1. orthorhombic bismuth oxyselenide (#71): DFT-r2SCAN atomic volume 22.6 Å3/atom; vs observed: Bi2O2Se (I4/mmm): volume = 18.49 Å³/atom (diffraction)
2. rhombohedral CsLiH₂ (#160): optB88-vdW (remark: doubtful) directionally averaged hole effective mass (harmonic mean) 0.932 m_0
3. tetragonal Ba₂LuO₃Cl (#129): DFT-HSE06 calculated energy band gap 4.86 eV
4. LiBeAs (P63/mmc): DFT-PBEsol effective mass of electrons 0.24 m_0
5. monoclinic Ga₃AlSbAs₃ (#6): DFT-HSE06 (remark: doubtful: it includes the strain energy of another functional's geometry) enthalpy of mixing ΔH_mix from the Pm end members Ga₃AlAs₄ and Ga₃AlSb₄ 17.13 meV/atom
6. chalcopyrite CuBS₂, (100) plane strained biaxially by +1.5%: WC total energy per atom referenced to zero strain 3.267 meV/atom, mean in-plane stress σ∥ (positive = tensile) 2.650 GPa
7. orthorhombic CaLiAuAl (#36): DFT-PBEsol lowest zone-center optical phonon frequency (negative if imaginary) 58.63 cm⁻¹, electron-phonon coupling strength λ 0.368, electronic mean free path ℓ at 300 K 7.464 nm
8. α′-Ag3In (Pm-3m), +1.8% shear strain between [110] and [001]: WC electronic density of states near the Fermi level (within about 0.2 eV) 0.296 states/eV per atom, avg. Fermi velocity vF 12.18 10⁵ m/s, total energy per atom referenced to zero strain -0.008 meV/atom, shear stress σs 0.382 GPa